## wurtzite-structure GaN with 6.25% anion-site occupancy by oxygen and 2.08% charge-compensating metal-site vacancies, supercell of Ga47N45O3, σ_ij = 0 for all components
r²SCAN results
remark: not checked against measurements
lattice constant a: 3.185 Å
c-axis lattice constant: 5.178 Å

## perovskite cell of 8 SrTiO3 units with co-substitution of 1 Sr by Na and 1 O by F, most stable configuration found, fully relaxed, monoclinic Cm, pseudocubic a ≤ b ≤ c
LDA results
remark: not checked against measurements
a: 3.850 Å
unit-cell edge length b: 3.851 Å
c lattice parameter: 3.851 Å
V/Z: 57.09 Å³
⟨B–X–B⟩ angle (B = octahedral cation, X = bridging anion): 168.8 °
largest absolute difference between a cell angle and 90°: 0.1 °

## hexagonal Y2Ni12P7 (space group No. 174)
r²SCAN results
a: 8.979 Å
c lattice constant: 3.670 Å

## LiPdGa2 (space group Fm-3m)
r²SCAN results
a: 6.107 Å
experimental value: a = 6.055 Å (diffraction)

## (Zn, Ti)-codoped w-GaN with Zn on 12.5% and Ti on 12.5% of cation sites, stress-free, Ga36Zn6Ti6N48 SQS supercell, one configuration
HSE06 results
remark: not checked against measurements
lattice constant a: 3.213 Å
c-axis lattice constant: 5.180 Å

## Y-substituted GaN in the layered hexagonal phase, kept flat, with Y at 8.33% cation-site occupancy, stress-free, Ga44Y4N48 SQS supercell, one configuration
r2SCAN+rVV10 results
remark: not checked against measurements
lattice constant a: 3.364 Å
c-axis lattice constant: 4.708 Å

## perovskite SrHfO3 with 1 N for O and 1 F for O in 8 formula units, lowest arrangement found, stress-free, space group P1, pseudocubic axes a ≤ b ≤ c
GGA-PBEsol results
remark: not checked against measurements
a: 4.060 Å
unit-cell edge length b: 4.067 Å
c lattice parameter: 4.109 Å
V/Z: 67.86 Å³
⟨B–X–B⟩ angle (B = octahedral cation, X = bridging anion): 156.2 °
largest absolute difference between a cell angle and 90°: 0.4 °

## wurtzite AlN alloyed with Y at 50% of the cation sites, stress-free, Al24Y24N48 SQS supercell, one configuration
r2SCAN+rVV10 results
remark: not checked against measurements
lattice constant a: 3.511 Å
c-axis lattice constant: 5.143 Å

## zinc-blende phase of Al0.75Sc0.25N in which magnesium substitution for 12.5% of the cations is compensated by vacancies on 4.17% of the nitrogen sublattice, stress-free, Al30Sc12Mg6N46 SQS supercell, one configuration
r²SCAN results
remark: not checked against measurements
lattice constant a: 4.552 Å

## wurtzite Al0.83Sc0.17N alloyed with Y at 16.7% of the cation sites, stress-free, Al32Sc8Y8N48 SQS supercell, one configuration
LDA results
remark: not checked against measurements
lattice constant a: 3.288 Å
c-axis lattice constant: 5.012 Å

## (Mg, Si)-codoped w-GaN with Mg on 16.7% and Si on 16.7% of cation sites, (0001) film, ε_xx = ε_yy = 0%, single SQS cell (Ga32Mg8Si8N48)
r²SCAN results
remark: not checked against measurements
lattice constant a: 3.171 Å
c-axis lattice constant: 5.134 Å

## superlattice of alternating rutile TiO2 and ZrO2 layers in the (101) orientation, 2 cation planes alternating with 1, zero external stress, symmetry P21/c, a, b, c directions of undistorted rutile
r2SCAN+rVV10 results
remark: not checked against measurements; the rutile cell can't hold a distortion that may lower it
a: 4.660 Å
unit-cell edge length b: 4.682 Å
c lattice parameter: 3.062 Å
V/Z: 33.40 Å³
largest absolute difference between a cell angle and 90°: 0.3 °

## polar orthorhombic (Pca21) Hf0.5Zr0.5O2 with Gd on 6.25% of the cation sites and F on 3.12% of the anion sites, stress-free, one quasi-random Hf15Zr15Gd2O62F2 cell
HSE06 results
remark: not checked against measurements
lattice constant a: 5.281 Å
cell parameter b: 5.070 Å
c-axis lattice constant: 5.104 Å

## Ca/Si co-substituted AlN in the layered hexagonal phase, kept flat, with cation-site fractions of 8.33% and 8.33%, respectively, epitaxial constraint: wurtzite-phase (0001), biaxial strain +3%, single quasirandom configuration, Al40Ca4Si4N48
LDA results
remark: not checked against measurements
lattice constant a: 3.217 Å
c-axis lattice constant: 4.267 Å

## wurtzite GaN with Mg on 12.5% of the cation sites and Si on 12.5% of the cation sites, stress-free, one quasi-random Ga36Mg6Si6N48 cell
LDA results
remark: not checked against measurements
lattice constant a: 3.145 Å
c-axis lattice constant: 5.109 Å

## ZrO2 (polar orthorhombic Pca2₁) doped with Ca on 9.38% of the cation sublattice and charge-balanced by vacancies on 4.69% of O sites, stress-free, Zr29Ca3O61 SQS supercell, one configuration
r2SCAN+rVV10 results
remark: not checked against measurements; the polar phase is strongly distorted
lattice constant a: 5.228 Å
cell parameter b: 5.110 Å
c-axis lattice constant: 5.129 Å